Simulation summary

1. ordered HfGe₀.₅Si₀.₅O₄ [I-4], neutral missing O atom (next to 1 Ge), 24-atom cell: PBE calculated maximum bandgap in the neighbourhood of the Fermi energy 3.130 eV, calculated energy separation between the highest filled and lowest empty states 3.130 eV
2. CdSnO₃ [C2/m], neutral missing Sn atom, 30-atom cell: PBE calculated maximum bandgap in the neighbourhood of the Fermi energy 0.509 eV, calculated energy separation between the highest filled and lowest empty states 0.000 eV; vs expt.: undoped CdSnO3 (Pnma): band gap 3.0 eV (powder)
3. 2H-MoS₂, neutral native S interstitial, under +0.75% of biaxial strain in the (0001) plane, 24-atom cell: HSE06@PBE calculated maximum bandgap in the neighbourhood of the Fermi energy 0.876 eV, calculated energy separation between the highest filled and lowest empty states 0.876 eV
4. GaAl₅N₆ [P31m], neutral missing N atom (site 3 of 3), 36-atom cell: RPBE+D3 calculated maximum bandgap in the neighbourhood of the Fermi energy 2.512 eV, calculated energy separation between the highest filled and lowest empty states 0.165 eV
5. TlCl [Cmcm], under -0.5% of biaxial strain in the (100) plane: r2SCAN calculated maximum bandgap in the neighbourhood of the Fermi energy 2.658 eV, calculated energy separation between the highest filled and lowest empty states 2.658 eV; vs expt.: unstrained TlCl (Pm-3m): band gap 3.22 eV (indirect)
6. Sc₄AlInN₆ [Cmmm], neutral Al-on-Sc antisite (site 1 of 2), 24-atom cell: PBEsol calculated maximum bandgap in the neighbourhood of the Fermi energy 0.576 eV, calculated energy separation between the highest filled and lowest empty states 0.576 eV
7. CaSeS [Cc]: HSE06@PBE calculated maximum bandgap in the neighbourhood of the Fermi energy 1.527 eV, calculated energy separation between the highest filled and lowest empty states 1.527 eV
8. ordered Cd₀.₅Zn₀.₅Te [R3m], neutral missing Te atom (next to 3 Cd and 1 Zn), 28-atom cell: PBEsol+D3(BJ) calculated maximum bandgap in the neighbourhood of the Fermi energy 1.326 eV, calculated energy separation between the highest filled and lowest empty states 1.326 eV
9. GeSb₂Te₄, 2D sheet: HSE06 calculated maximum bandgap in the neighbourhood of the Fermi energy 0.552 eV, calculated energy separation between the highest filled and lowest empty states 0.552 eV
10. NbVO5 [Cc]: PBE+U calculated maximum bandgap in the neighbourhood of the Fermi energy 2.163 eV, calculated energy separation between the highest filled and lowest empty states 2.163 eV
11. InTe, Sb-for-Te substitution in a sheet, 1 in 18: PBEsol calculated maximum bandgap in the neighbourhood of the Fermi energy 0.974 eV, calculated energy separation between the highest filled and lowest empty states 0.089 eV
12. HfSnS₄ [P-3m1], neutral missing Hf atom, 24-atom cell: HSE06 (remark: doubtful: the moment doesn't fit the electron count, so bands are partly filled on this k-mesh) calculated maximum bandgap in the neighbourhood of the Fermi energy 0.370 eV, calculated energy separation between the highest filled and lowest empty states 0.000 eV, total spin magnetic moment of the cell 3 μ_B, maximum spin magnetic moment on a single atom 0.331 μ_B
13. ordered AlP₀.₃₇₅As₀.₆₂₅ [Cm], neutral As-on-P antisite (site 2 of 3), 32-atom cell: PBE+D4 calculated maximum bandgap in the neighbourhood of the Fermi energy 1.438 eV, calculated energy separation between the highest filled and lowest empty states 1.438 eV
14. ordered Mg₀.₅Cd₀.₂₅Zn₀.₂₅O [P1]: PBE calculated maximum bandgap in the neighbourhood of the Fermi energy 1.161 eV, calculated energy separation between the highest filled and lowest empty states 1.161 eV
15. CuGaI₄ [I-4], Sn-for-Ga substitution, 1 in 5: PBEsol calculated maximum bandgap in the neighbourhood of the Fermi energy 1.255 eV, calculated energy separation between the highest filled and lowest empty states 0.097 eV
16. YSc₂In₂N₅ [R3m], neutral Sc-on-In antisite (site 1 of 2), 30-atom cell: HSE06 calculated maximum bandgap in the neighbourhood of the Fermi energy 1.863 eV, calculated energy separation between the highest filled and lowest empty states 1.863 eV
17. GaAl₂N₃ [Cm], neutral missing Ga atom (site 2 of 2), 36-atom cell: PBEsol calculated maximum bandgap in the neighbourhood of the Fermi energy 2.300 eV, calculated energy separation between the highest filled and lowest empty states 0.222 eV; vs expt.: GaAl2N3 (alloy, P63mc): band gap 4.87 eV (film, optical transmittance and reflectance)
18. ordered Si₀.₇₅Ge₀.₂₅O₂ [P1]: HSE06@PBE calculated maximum bandgap in the neighbourhood of the Fermi energy 6.953 eV, calculated energy separation between the highest filled and lowest empty states 6.953 eV
19. wurtzite BP [P6₃mc], neutral Cu in an interstitial position, 36-atom cell: HSEsol calculated maximum bandgap in the neighbourhood of the Fermi energy 1.172 eV, calculated energy separation between the highest filled and lowest empty states 0.000 eV; vs expt.: undoped BP (F-43m): band gap 2.0 eV (298 K)
20. ScIn₂Al₃N₆ [P3m1]: PBEsol calculated maximum bandgap in the neighbourhood of the Fermi energy 0.754 eV, calculated energy separation between the highest filled and lowest empty states 0.754 eV
21. ordered GeS₀.₂₅Se₀.₅Te₀.₂₅ [Pm], neutral Ge-on-Te antisite, 32-atom cell: r²SCAN+rVV10 calculated maximum bandgap in the neighbourhood of the Fermi energy 0.351 eV, calculated energy separation between the highest filled and lowest empty states 0.184 eV
22. Ba2ZrSnO6 [P4/mmm]: HSE06 calculated maximum bandgap in the neighbourhood of the Fermi energy 3.842 eV, calculated energy separation between the highest filled and lowest empty states 3.842 eV; vs expt.: BaZr0.5Sn0.5O3 (alloy, Pm-3m): band gap 4.2 eV (UV-vis diffuse reflectance at room temperature)
23. ordered Mg₀.₃₇₅Zn₀.₆₂₅O [Cm]: LDA calculated maximum bandgap in the neighbourhood of the Fermi energy 1.702 eV, calculated energy separation between the highest filled and lowest empty states 1.702 eV
24. Sb₂S₃ [R-3m], As-for-S substitution (6-fold site), under -0.5% of biaxial strain in the (0001) plane, 1 in 21: PBE+D3 calculated maximum bandgap in the neighbourhood of the Fermi energy 0.381 eV, calculated energy separation between the highest filled and lowest empty states 0.000 eV; vs expt.: undoped Sb2S3 (Pnma): band gap 1.68 eV